{"formula": "TaNb4B4", "sg": "I4/m", "xc": "DFT-r2SCAN", "atomic volume [Å³ per atom]": 13}
{"formula": "Pb2MgTeO6", "sg": "Fm-3m", "case": "(110) surface", "xc": "r2SCAN+rVV10", "remark": "about 0.4 eV less on a face of like energy; the crystal distorts in a learned potential", "semilocal electron affinity χ = E_vac − EC [eV]": 2.91, "semi-local DFT ionization potential (IP) [eV]": 6.49}
{"formula": "CuMg2IrO6", "sg": "P2_1/c, no. 14", "xc": "DFT-r2SCAN", "rigidity modulus [GPa]": 62, "elastic modulus [GPa]": 161}
{"formula": "RuNbO4", "sg": "C2/m, no. 12", "case": "NM calculation", "xc": "DFT-r2SCAN", "atomic volume [Å³ per atom]": 11}
{"formula": "PbCdTe2", "sg": "R-3m, no. 166", "xc": "r2SCAN+rVV10", "formation energy [eV per atom]": -0.4}
{"formula": "Ca3ZnO4", "sg": "P4/mmm, no. 123", "xc": "DFT-HSE06", "calculated band gap [eV]": 4.0}
{"formula": "Ca7Mg24AlO32", "sg": "Fmmm, no. 69", "xc": "r2SCAN0", "formation energy [eV per atom]": -2.9}
{"formula": "Co6Al19", "sg": "C2/m, no. 12", "case": "P(i)", "xc": "DFT-r2SCAN", "binding energy Eb of one inserted P atom [eV]": -0.25, "V(host + one P atom) − V(host) [Å3]": 3.2, "total magnetic moment of the cell with one extra P atom relative to the pristine cell [μB]": 0.00}
{"formula": "TaRhSi", "sg": "Pnma, no. 62", "case": "(001)-oriented surface", "xc": "r2SCAN+rVV10", "work function φ [eV]": 4.4}
{"formula": "CoSc7Br12", "sg": "R-3, no. 148", "case": "start: HSE06", "xc": "G0W0@HSE06", "min. Eg^dir (G0W0, HSE06 start) [eV]": 1.06, "G0W0 offset of the lowest direct gap above the band gap (HSE06 starting point) [eV]": 0.03}
{"formula": "BaZn7O8", "sg": "P3m1, no. 156", "xc": "DFT-HSE06", "formation energy [eV per atom]": -1.6}
{"formula": "RbBaP", "sg": "P4/nmm, no. 129", "xc": "DFT-HSE06", "atomic volume [Å³ per atom]": 42}
{"formula": "YNiGe2", "sg": "Cmcm, no. 63", "xc": "DFT-r2SCAN", "rigidity modulus [GPa]": 45, "elastic modulus [GPa]": 119}
{"formula": "ZrTe4", "sg": "I4_1/a, no. 88", "xc": "DFT-r2SCAN", "total magnetic moment per atom [Bohr magnetons per atom]": 0.0}
{"formula": "W6Mo", "sg": "R-3, no. 148", "case": "(21-31)-oriented surface", "xc": "DFT-r2SCAN", "surface energy [J m-2]": 3.5}
{"formula": "HfMoC2", "sg": "R3m, no. 160", "case": "N(i)", "xc": "DFT-r2SCAN", "binding energy Eb of one inserted N atom [eV]": -1.95, "V(host + one N atom) − V(host) [Å3]": 10.5, "total magnetic moment of the cell with one extra N atom relative to the pristine cell [μB]": 0.00}
{"formula": "Ho5BTe4", "sg": "I4, no. 79", "xc": "DFT-r2SCAN", "atomic volume [Å³ per atom]": 27}
{"formula": "Cd7PbSi8As4P12", "sg": "P1", "xc": "r2SCANh", "formation energy [eV per atom]": -0.2}
{"formula": "BaCoN", "sg": "Pnma, no. 62", "xc": "DFT-r2SCAN", "calculated density [g cm⁻³]": 5.62, "energy above the lowest-energy combination of other phases [meV atom⁻¹]": -71, "cohesive energy [eV per atom]": 4.40}
{"formula": "Hf2TiC2", "sg": "C2/m, no. 12", "case": "(010)-oriented surface", "xc": "RPBE", "hydrogen adsorption energy calculated with the RPBE functional [eV]": -0.753}
{"formula": "Hf3C2O", "sg": "C2/m, no. 12", "case": "S(i)", "xc": "DFT-r2SCAN", "V(host + one S atom) − V(host) [Å3]": 21.1, "total magnetic moment of the cell with one extra S atom relative to the pristine cell [μB]": 0.00}
{"formula": "La2MgSnO6", "sg": "P2_1/c, no. 14", "xc": "a hybrid's calculation of manganese's light (HSE06 ΔSCF on r2SCAN+U's structure, scaled to measurement)", "emission energy Eem of Mn²⁺ [eV]": 1.728}
{"formula": "Hg2Ge2Sb3P", "sg": "C2, no. 5", "xc": "r2SCAN+rVV10", "formation energy [eV per atom]": 0.1}
{"formula": "ZnIn2GeN4", "sg": "Pc, no. 7", "xc": "DFT-HSE06", "calculated smallest valence-to-conduction band separation at the same k-point [eV]": 1.66}
{"formula": "Zr2Ge", "sg": "I4/mcm, no. 140", "case": "(112)-oriented surface", "xc": "DFT (LDA)", "surface energy [J m-2]": 2.1}
{"formula": "ilmenite-type CaSnO3", "xc": "DFT-HSE06", "calculated smallest valence-to-conduction band separation at the same k-point [eV]": 5.06}
{"formula": "Ta11VN12", "sg": "R32, no. 155", "xc": "DFT-r2SCAN", "K0 [GPa]": 358}
{"formula": "Cu2GaAlS4", "sg": "I-4", "xc": "DFT-r2SCAN", "calculated smallest valence-to-conduction band separation at the same k-point [eV]": 1.71}
{"formula": "Nb3Mo7", "sg": "P4/mmm, no. 123", "xc": "DFT-r2SCAN", "mean specific surface energy of the Wulff polyhedron [J m-2]": 3.00, "flatness of the Wulff polyhedron": 1, "elongation ratio of the Wulff shape": 1.02, "sphericity Ψ of the equilibrium particle shape": 0.95, "formation energy E_f of 5 nm NPs [eV per atom]": 0.277}
{"formula": "Ca2Ir2Ga", "sg": "Immm, no. 71", "xc": "DFT-r2SCAN", "calculated density [g cm⁻³]": 8.70, "energy above the lowest-energy combination of other phases [meV atom⁻¹]": -22, "cohesive energy [eV per atom]": 4.89, "Fermi-level density of states [per eV per atom]": 0.34}
{"formula": "Nb48NiSi15", "sg": "P1, no. 1", "case": "(010)-oriented surface, NM calculation", "xc": "DFT-r2SCAN", "surface energy [J m-2]": 2.5}
{"formula": "ScIn3N4", "sg": "Cm", "xc": "DD-RSH-CAM with spin-orbit coupling", "calculated band gap [eV]": 1.8}